Calculated properties

With HSE06, we obtain for Ba2Si (space group Pnma) a calculated least direct gap of 0.33 eV, a density of 4.34 g/cm³ and an energy above competing phases of -33 meV/atom.

Calculations on triclinic Ga3N3OZn (space group P1) with HSE06 yield a calculated least direct gap of 2.61 eV, a density of 5.98 g/cm³ and an energy above competing phases of 33 meV/atom.

Calculations on monoclinic O8SnTi3 (space group P2) with HSE06 yield a calculated least direct gap of 4.22 eV, a density of 5.12 g/cm³ and an energy above competing phases of 40 meV/atom.

Calculations on Rh2UO6 (space group P42/mnm) with HSE06 yield a calculated least direct gap of 2.19 eV.

Calculations on monoclinic Lu2O7Si2 (space group C2/m) with r2SCANh yield a calculated least direct gap of 6.24 eV, a calculated band gap with spin-orbit coupling of 6.22 eV, a density of 6.26 g/cm³ and an energy above competing phases of -22 meV/atom. Measurements on Lu2O7Si2 (C2/m) find an optical gap of 7.15 eV (10 K, exciton peak in synchrotron VUV luminescence excitation) and a density of 6.23 g/cm³ (thortveitite type, monoclinic).

Calculations on orthorhombic InLuO3 (space group Ibca) with HSE06 yield a calculated least direct gap of 3.60 eV, a density of 8.27 g/cm³ and an energy above competing phases of 27 meV/atom. As measured, InLuO3 (P63cm) has a density of 8.3 g/cm³.

With r2SCANh, we obtain for SnWO4 (space group Pnna) a calculated least direct gap of 2.21 eV, a density of 7.40 g/cm³ and an energy above competing phases of 7 meV/atom. Experiment gives SnWO4 (β (cubic), P213) a band gap of 2.7 eV (direct, approximate).

With r2SCANh, we obtain for tetragonal N2TeTh2 (space group I4/mmm) a calculated least direct gap of 2.56 eV, a calculated band gap with spin-orbit coupling of 2.19 eV, a density of 9.30 g/cm³ and an energy above competing phases of -376 meV/atom. Experimentally, it has a density of 9.44 g/cm³ (U2N2Sb type, X-ray density, X-ray diffraction).